Calculated properties

With SCAN, we obtain for NaCaBi [No. 216] a calculated bandgap of 1.40 eV.
Calculations on NbIr3 [No. 166] with PET-OMAD-S (machine-learned potential) yield a GH of 191.2 GPa, a VRH-averaged elastic modulus E of 474.4 GPa, a stiffness matrix element C11 of 493.6 GPa, a stiffness matrix element C12 of 209.5 GPa, a stiffness matrix element C44 of 233.4 GPa and a maximum zone-centre phonon frequency ω_max of the modelled cell of 217.3 1/cm.
Calculations on Cs3AuI2 [No. 139] with N12 yield a heat of formation of -1.04 eV atom⁻¹.
Calculations on CaFe2O4-type strontium indate ((010) plane strained biaxially by -2%) with r2SCAN yield a longest In bond length in the first coordination shell of 2.252 Å and a strain perpendicular to the (010) plane of 1.405 %.
With PBEsol, we obtain for RbCa2Cl5 [No. 71] (3 GPa) a static k value of 7.0.
With r2SCAN, we obtain for Cs2Pb2O3 [No. 166] a cell volume per atom of 27.4 Å³ per atom.
With SevenNet-l3i5 (machine-learned potential), we obtain for B2NP [No. 122] (-3.6% (001) biaxial strain, out-of-plane dimension fixed) a strain energy per atom of 37.93 meV per atom and a mean in-plane stress σ∥ (positive = tensile) of -21.07 GPa.
With PBEsol, we obtain for MgCd2ZnTe4 [Pmm2] a cell volume per atom of 32.3 Å³ per atom.
With PBEsol, we obtain for SrAuSi2P3 [No. 11] a direction-averaged hole mass mh (harmonic mean) of 0.386 mₑ, a GH of 20.48 GPa, a VRH-averaged elastic modulus E of 53.26 GPa, a maximum zone-centre phonon frequency ω_max of the modelled cell of 502.1 1/cm, a Voigt-Reuss-Hill Poisson ratio ν_VRH of 0.300 and a longitudinal sound speed in the polycrystalline material of 3.862 km/s.
With PBEsol, we obtain for MoSi2-type Ti2Pd [I4/mmm] a cell volume per atom of 15.5 Å³ per atom. As measured, it has a volume of 16.00 Å³/atom (diffraction).
With r2SCAN, we obtain for In4GaAs2P3 [No. 160] a crystal density of 4.984 g cm⁻³, a mean NN distance of 2.524 Å, a lattice parameter a of 4.170 Å, a lattice parameter c of 51.22 Å and an avg. NN distance at the P site (4 neighbors) of 2.527 Å.
With MACE-MPA-0 (machine-learned potential), we obtain for NaPtPS4 [No. 140] a heat of formation of -0.54 eV atom⁻¹.
Calculations on cobalt distannide [No. 225] ((001) plane strained biaxially by +0.5%) with PBEsol yield an electronic density of states near the Fermi level (within about 0.2 eV) of 0.575 states/eV per atom, an average band velocity magnitude at EF of 5.657 10⁵ m/s, a strain energy per atom of 0.584 meV per atom and a mean in-plane stress σ∥ (positive = tensile) of 0.979 GPa.
Calculations on La3YO8 [No. 8] (at the lattice parameters of YLu3O8) with SOGGA11-X yield a calculated bandgap of 7.45 eV.
Calculations on corundum vanadium(III) oxide ((10-10) plane strained biaxially by -3%) with MGGAC yield an electronic density of states near the Fermi level (within about 0.2 eV) of 0.297 states/eV per atom, a degree of spin polarisation around EF of 96.67 % and a largest atomic spin magnetic moment of 1.887 μ_B. In the lab, unstrained V2O3 (R-3c) shows an ordered moment of 1.2 μB (for V).
Calculations on CsRb2KS2 [No. 115] (uniaxially strained by +3.6% along [100]) with PET-OMat-S+D3(BJ) (machine-learned potential) yield a strain energy per atom of 2.674 meV per atom and a uniaxial stress σ (positive in tension) of 0.615 GPa.
With r2SCAN, we obtain for AsSO3F [No. 11] a cell volume per atom of 15.9 Å³ per atom.
With HSE06, we obtain for silver astatide [No. 216] (remark: without LO-TO splitting) a highest-frequency Γ mode without LO–TO splitting of 84 1/cm.
Calculations on RbVSe2 [I-4m2] with HSE06 yield a net spin moment of 0.50 μ_B/atom.
Calculations on calcium fluoride [No. 225] with PBEsol yield a cell volume per atom of 13.3 Å³ per atom. As measured, CaF2 (Fm-3m) has a volume of 13.59 Å³/atom (298 K, diffraction).
With PET-MAD-S 1.6 (machine-learned potential), we obtain for CaMg2S3 [No. 71] a K0 of 71 GPa.
Calculations on CaZn2Cu4 [No. 139] with r²SCAN-L (remark: doubtful: it includes the strain energy of another functional's geometry) yield a heat of formation of -0.13 eV atom⁻¹.
Calculations on Zr2RhGe [P21/m] with PBEsol yield an electronic density of states near the Fermi level (within about 0.2 eV) of 0.783 states/eV per atom, a GH of 53.16 GPa, a VRH-averaged elastic modulus E of 142.5 GPa, a Voigt-Reuss-Hill Poisson ratio ν_VRH of 0.340, a longitudinal sound speed in the polycrystalline material of 5.213 km/s and a transverse sound velocity vt of the polycrystalline aggregate of 2.564 km/s.
Calculations on HfVI6 [No. 162] with r²SCAN+D3(BJ) (remark: not the ground state) yield a calculated bandgap of 0.91 eV.